compound, symmetry, case, measured, theory, result
BiRbS2, R3m, -, -, PBEsol, computed min. direct gap 1.607 eV
B3 BeS, -, under biaxial strain of +2% in the (111) plane, -, DD-r2SCANH, computed min. direct gap 7.143 eV
RbBiSTe, R3m, -, -, HSE06, computed min. direct gap 2.003 eV
Ca2SrBaP2O, I4mm, "ε_[001] = +0.5%, uniaxial", -, HSE06, computed min. direct gap 1.495 eV; strain energy 0.157 meV atom⁻¹; applied uniaxial stress (σ > 0 for tension) 0.405 GPa
2H-AlAgO2, -, under biaxial strain of -1% in the (0001) plane, -, r2SCAN0, computed min. direct gap 5.190 eV
Al2TeSe4, I4/m, "ε_[110] = -3%, uniaxial", -, HSE06, computed min. direct gap 2.617 eV
Ga2Si2S3O3, P1, -, -, DD-r2SCANH, computed min. direct gap 3.727 eV
HfZnLa2O6, R-3, constrained to the La2ZnPtO6 lattice, -, PBEsol+U, computed min. direct gap 4.110 eV
Y2MgSiO6, I4/m, -, -, HSE06, computed min. direct gap 5.342 eV
B8 MgTe, -, under biaxial strain of +0.5% in the (0001) plane, unstrained MgTe (F-43m): band gap 3.6 eV, TPSSh, computed min. direct gap 2.678 eV
Ga2Se2Te, I41md, "+4.5% (100) biaxial strain, out-of-plane dimension fixed", -, LDA, computed min. direct gap 1.284 eV
Zn2Mg2S3Se, Pm, "ε_[010] = +0.8%, uniaxial", -, r2SCAN0, computed min. direct gap 4.432 eV